Calculated properties

orthorhombic TiRu2AgAl2 (Cmmm) / PET-OMat-S (machine-learned potential) / lowest zone-centre optic mode frequency (negative when imaginary): 116.7 1/cm
rhombohedral ordered InP0.2Sb0.8 (R3m), (0001) in-plane biaxial strain of -3% / HISS / V/N: 31.1 Å³/atom
monoclinic AgHgAlTe3 (Cm) / DFT (PBEsol) / V/N: 31.4 Å³/atom
Na2Ga2O2SSe (Pm), +2% biaxial strain in the (001) plane / DFT (PBEsol) / computed energy gap: 2.25 eV
Sc3Al2GaN6 (P3m1) / HSE06 hybrid DFT / computed lowest direct band-gap energy E_dir: 3.990 eV
triclinic NO2 (nitrogen dioxide) (P-1) / optPBE-vdW / V/N: 13.3 Å³/atom [measured: NO2 (P21/c): volume 13.54 Å³/atom (228 K, diffraction)]
tetragonal Sr4ZnAl (P4/mmm) / SCAN+rVV10 / V/N: 37.3 Å³/atom
rhombohedral LaPt2Sn (R-3m), lattice parameters set to LaPt2Ga values / r2SCAN meta-GGA / electrical resistivity at 300 K: 20.1 micro-ohm cm
orthorhombic La6Cu3Ni (Amm2), +1% [010] uniaxial strain / DFT (PBEsol) / V/N: 24.9 Å³/atom
zinc-blende cadmium sulfide, ε = +1% along [001], all other strain components zero / r²SCAN50 / computed lowest direct band-gap energy E_dir: 4.550 eV [measured: unstrained CdS (sphalerite, F-43m): band gap 2.4 eV]
stannite CuZn2InS4 (I-42m), +0.8% [110] uniaxial strain / DFT (PBEsol) (remark: without LO-TO splitting) / highest phonon wavenumber at q = 0 (without LO–TO splitting): 333 1/cm
B2 MnPd (Pm-3m), -2% biaxial strain in the (110) plane / r²SCAN+rVV10 (remark: not the ground state; doubtful) / average vF: 6.001 10⁵ m/s
tetragonal YNiP2 (I-4m2) / DFT (PBEsol) (remark: without LO-TO splitting) / highest phonon wavenumber at q = 0 (without LO–TO splitting): 389 1/cm
orthorhombic ordered In0.5Ga0.5S (Pmn2_1), -1.6% [010] uniaxial strain / PET-OMat-S (machine-learned potential) (remark: doubtful: it relaxed to a cell whose proportions differ from the given one's by over 8%) / isotropic average of the lattice thermal conductivity tensor at 300 K: 6.580 W/mK / average κL at 300 K (isotopically pure): 6.608 W/mK
trigonal VMoSSe3 (P3m1) / r²SCAN+rVV10 (remark: doubtful: the gap is so narrow that the bands may be crossed or inverted) / computed energy gap: 0.09 eV
TiPdGe (F-43m) / SevenNet-0+D3(BJ) (machine-learned potential) / bulk elastic modulus: 141 GPa
tetragonal MoNiGe2 (P4mm), lattice parameters set to MoNiCu2 values / MS-B86bl (remark: doubtful: the average over energy may be far from the value at the Fermi level itself, and can even change the other way) / average DOS within approximately ±0.2 eV of the Fermi level: 0.525 states/eV per atom
trigonal Mg2HgZnS4 (P3m1) / r2SCAN meta-GGA / lowest zone-centre optic mode frequency (negative when imaginary): 28.55 1/cm / isotropic average of the lattice thermal conductivity tensor at 300 K: 3.687 W/mK / κ_lat ⊥ c at 300 K: 4.965 W/mK / average κL at 300 K (isotopically pure): 3.790 W/mK
monoclinic Ag3Cu2 (C2/m) / rev-vdW-DF2 (remark: doubtful: it includes the strain energy of another functional's geometry) / formation energy per atom: 0.10 eV/atom
orthorhombic InGaAsBi (I2_12_12_1) / r2SCAN meta-GGA / crystal density: 6.473 g/cc / mean distance to the closest neighbouring atom: 2.611 Å / cell length a: 6.213 Å / b-axis lattice constant: 6.216 Å / c-axis lattice parameter: 12.45 Å / mean Bi-site bond distance (CN = 4): 2.785 Å
trigonal In3Al2GaSb6 (P31m) / PBE0-1/3 / V/N: 31.6 Å³/atom
trigonal LaAlSi2 (P-3m1) / r2SCAN meta-GGA / V/N: 21.7 Å³/atom [measured: volume 21.80 Å³/atom (diffraction)]
VTi2Se6 (R-3), on the lattice of SnTi2Se6 / DFT-LDA / average DOS within approximately ±0.2 eV of the Fermi level: 0.636 states/eV per atom / DOS spin polarization near EF: 76.20 % / largest local spin magnetic moment μ_spin: 1.177 Bohr magnetons
tetragonal ordered Mg0.5Cd0.5Te (P-4m2), (001) in-plane biaxial strain of +3%, no out-of-plane cell relaxation / DFT (PBEsol) / computed lowest direct band-gap energy E_dir: 1.186 eV
Mo3Ru (Pm-3n) / OFR2 / V/N: 15.1 Å³/atom
monoclinic Cd2HgSeTe2 (Cm) / DFT (PBEsol) / lowest zone-centre optic mode frequency (negative when imaginary): 26.82 1/cm / isotropic average of the lattice thermal conductivity tensor at 300 K: 1.845 W/mK / average κL at 300 K (isotopically pure): 1.853 W/mK
Si4GeSn3 (Pmm2) / rev-vdW-DF2 / average DOS within approximately ±0.2 eV of the Fermi level: 0.040 states/eV per atom
hexagonal BaS (barium sulfide) (P6_3/mmc) / r2SCAN meta-GGA / elastic stiffness constant C33: 101.6 GPa / elastic stiffness constant C44: 24.37 GPa / νH: 0.276 / polycrystalline longitudinal sound velocity: 4.128 km/s / polycrystalline shear wave velocity: 2.296 km/s / Debye temperature (elastic): 238.3 K
CaPt5Bi6 (R32) / BEEF-vdW / average DOS within approximately ±0.4 eV of the Fermi level: 0.491 states/eV per atom
tetragonal ordered Nb0.875Ta0.125 (I4/mmm) / DFT (PBEsol) / computed energy gap: 0.00 eV
Cs2K3ClI4 (Immm) / HSE06 hybrid DFT / crystal density: 3.155 g/cc / mean distance to the closest neighbouring atom: 3.517 Å / cell length a: 5.088 Å / b-axis lattice constant: 7.463 Å / c-axis lattice parameter: 25.67 Å / mean nearest-neighbour (NN) distance of cesium for a coordination number of 6: 3.691 Å
hexagonal ZrNbAl (P6_3/mmc) / HSEsol / lowest zone-centre optic mode frequency (negative when imaginary): 112.2 1/cm